GGA-PBE run on AgBiAsI (R3m) (remark: doubtful: it includes the strain energy of another functional's geometry) finished: enthalpy of formation = -0.10 eV/atom
LDA run on RuCoNi2Si8 (P4mm), (100) biaxial strain, ε = -4.5% finished: theoretical E_g = 0.00 eV
r²SCAN run on AgBiPCl, atomically thin sheet, biaxially strained in plane by -1% (remark: doubtful) finished: E_vac − E_CBM = 3.54 eV
PET-OMat-S (machine-learned potential) run on SiC (P-6m2) finished: mean atomic volume = 9.1 Å^3/atom [experiment: SiC (R3m): volume 10.33 Å³/atom (diffraction)]
GGA-PBE run on SnSiGe2 (P-4m2) finished: C44 = 47.06 GPa
GGA-PBEsol run on anti-NiAs-type NbN, (10-10) biaxial strain, ε = -3% finished: electronic DOS in a window of about ±0.2 eV centered on the Fermi energy = 0.206 states/eV per atom, Fermi velocity averaged over the Fermi surface = 5.276 10⁵ m/s, E_strain = 43.96 meV atom⁻¹, mean in-plane normal stress in the tension-positive convention = -22.65 GPa
PET-OMAD-S (machine-learned potential) run on KAg2BN2 (I4/mmm) finished: mean atomic volume = 14.5 Å^3/atom
MS2 run on LaCrO3 (Pm-3m) (remark: not the ground state) finished: magnetic moment = 0.60 μ_B/atom
r²SCAN run on In4PAs3 (P-43m), +1.6% [111] uniaxial strain (remark: without LO-TO splitting) finished: top zone-centre optical mode = 295 cm⁻¹
HSE06 run on ScAlO3 (R32), P = 8 GPa finished: theoretical minimum direct band gap = 6.556 eV
GGA-PBE run on Mn2GaPb2 (P4/m) finished: magnetic moment = 1.47 μ_B/atom
PET-OMat-S (machine-learned potential) run on HfSiC2 (P3m1) finished: enthalpy of formation = -0.14 eV/atom
GGA-PBEsol run on CdZnO2 (P3m1), +2% uniaxial strain along [0001], other dimensions held finished: E_strain = 2.991 meV atom⁻¹, uniaxial tensile stress (negative in compression) = 4.008 GPa
SevenNet-l3i5 (machine-learned potential) run on MgSnAs2 (P3m1) finished: frequency of the lowest Γ-point optical mode (negative values denote imaginary frequencies) = 56.25 cm⁻¹
GGA-PBEsol run on ScBiFe2O6 (R3) finished: largest single-site spin moment (m_max) = 3.632 Bohr magnetons
HSE06@PBE run on fluorite CaF2, (001) biaxial strain, ε = +1% finished: theoretical E_g = 9.07 eV [experiment: unstrained CaF2 (Fm-3m): band gap 12.0 eV]
MACE-MPA-0 (machine-learned potential) run on GeSiO4 (Cmmm), +3% uniaxial strain along [100], other dimensions held finished: E_strain = 11.96 meV atom⁻¹, uniaxial tensile stress (negative in compression) = 13.86 GPa
revPBE+D3(BJ) run on AgP2BiSe6, atomically thin sheet, biaxially strained in plane by -3% (remark: doubtful) finished: IP = 5.52 eV
GGA-PBE run on WMoN2 (P3m1), (10-10) biaxial strain, ε = -3% finished: c-axis length = 6.161 angstrom, density = 10.86 g/cm³, mean nearest-neighbour (NN) spacing = 1.968 angstrom, shortest W–X distance (X in the first shell) = 1.963 angstrom, d_max from W to its first coordination shell = 2.082 angstrom, strain along the (10-10) plane normal = 5.501 %
GGA-PBEsol run on GaAlN2 (P3m1), P3m1 order with 50% unlike pairs finished: mean atomic volume = 10.9 Å^3/atom
PBE+D3(BJ) run on Cs5RbBr6 (P-3m1) finished: mean atomic volume = 47.3 Å^3/atom
PW91 run on GdNaInHg (P4/nmm) (remark: doubtful) finished: electronic DOS in a window of about ±0.2 eV centered on the Fermi energy = 0.752 states/eV per atom, spin polarization near the Fermi level = -32.66 %
PET-OMAD-S (machine-learned potential) run on PbSnSTe (R3m), P = 1 GPa finished: frequency of the lowest Γ-point optical mode (negative values denote imaginary frequencies) = 54.41 cm⁻¹
PBE0@PBE run on CsTlBr2 (P-3m1) finished: theoretical minimum direct band gap = 4.899 eV
GFN1-xTB (tight binding) run on InGa3O6 (R32) finished: ΔE relative to the R3 configuration = 20.65 meV atom⁻¹
GGA-PBE run on Ba3Sr3Pb2S2 (P-4m2) finished: a-axis length = 5.899 angstrom, c-axis length = 11.75 angstrom, density = 4.685 g/cm³, mean nearest-neighbour (NN) spacing = 3.161 angstrom
PBE+D3(BJ) run on Al4N3P (P-6m2) finished: density = 2.185 g/cm³, mean nearest-neighbour (NN) spacing = 1.952 angstrom, a-axis length = 3.380 angstrom, c-axis length = 13.89 angstrom, average distance from the Al site to its 3 nearest neighbors = 1.952 angstrom
GGA-PBE run on MgZnBr4 (Cmmm) finished: CBM effective mass = 0.28 mₑ
GGA-PBEsol run on Sc2InAl2N5 (C2/m), (010) biaxial strain, ε = -0.5% finished: theoretical E_g = 1.70 eV
HSE03 run on Ga5AlN4As2 (P3m1), [0001]–[1-100] shear strain: +0.75% finished: theoretical E_g = 0.00 eV
PBE+U run on Ag2V3BiO8 (P2/c) finished: a-axis length = 6.640 angstrom, b-axis lattice constant = 6.103 angstrom, c-axis length = 10.54 angstrom, cell angle beta (conventional cell) = 121.1 deg
GGA-PBEsol run on InAlO3 (R32), +2.25% uniaxial deformation along [1-100], cell otherwise fixed finished: CBM effective mass = 0.25 mₑ